Compound & Space group & Case & experiment & Functional & Remark & Result \\
\hline
Bi₂MnTe₄ & R3̄m & 2D sheet, 1 layer thick & - & DFT-LDA & - & ionisation energy 4.85 eV \\
PbS & I4/mmm & neutral Pb vacancy, under +2.25% of biaxial strain in the (001) plane, 32-atom cell, Pb-rich & - & r²SCAN & doubtful: it includes the strain energy of another functional's geometry & formation enthalpy 3.10 eV \\
Ga2TeSe & Cm & sheet, 2 layers & GaTe0.5Se0.5 (alloy, monoclinic, C2/m): band gap 1.8 eV (nanostructure, photoluminescence) & PBE0@PBE & - & calculated band-gap energy 2.78 eV \\
Zr₂CS MAX phase & - & neutral zirconium vacancy, vs. pure elements, 32 atoms/cell & - & GGA-PBEsol & - & formation enthalpy 5.16 eV \\
NiPd & P6̄m2 & - & - & EAM (force field) & - & c44 34.74 GPa; VRH Poisson's ratio 0.363; longitudinal wave speed cL in a polycrystal 4.541 km/s; polycrystalline shear wave velocity 2.103 km/s; θD from the mean sound velocity 297.9 K \\
TaC & - & (110)-oriented film, thickness of about 8 Å, with substitution of the outermost Ta by Ti & - & optB88-vdW & - & near-Fermi-level density of states (DOS, window half-width ≈ 0.2 eV) 0.373 states/eV per atom \\
Ni₂MnScP₂ & Pmc2₁ & - & - & PET-OMat-S (machine-learned potential) & without LO-TO splitting & maximum zone-center phonon frequency (no LO-TO splitting) 396 cm^-1 \\
TaWC2 & Pmm2 & neutral Ta vacancy, 32-atom cell, from the pure elements & - & r²SCAN & - & formation enthalpy 4.99 eV \\
NiS & P3̄m1 & neutral nickel interstitial, 36 atoms/cell & - & GGA-PBEsol & - & near-Fermi-level density of states (DOS, window half-width ≈ 0.4 eV) 0.695 states/eV per atom \\
CdMgS₂ & P3m1 & - & - & GGA-PBEsol & - & lattice constant a 4.076 Å; lattice parameter c 6.578 Å; theoretical density 3.523 g/cc; nearest-neighbor distance averaged over all atoms 2.469 Å; shortest interatomic distance 2.451 Å \\
spinel Ge₃N₄ & - & antimony-for-germanium substitution (4-fold site), 1/12 substitution & - & r²SCAN & doubtful: it includes the strain energy of another functional's geometry & substitutional energy 3.09 eV \\
Ni₃Co₃Fe₂ & Pmmm & - & - & GGA-PBE & - & E_form -0.05 eV atom⁻¹ \\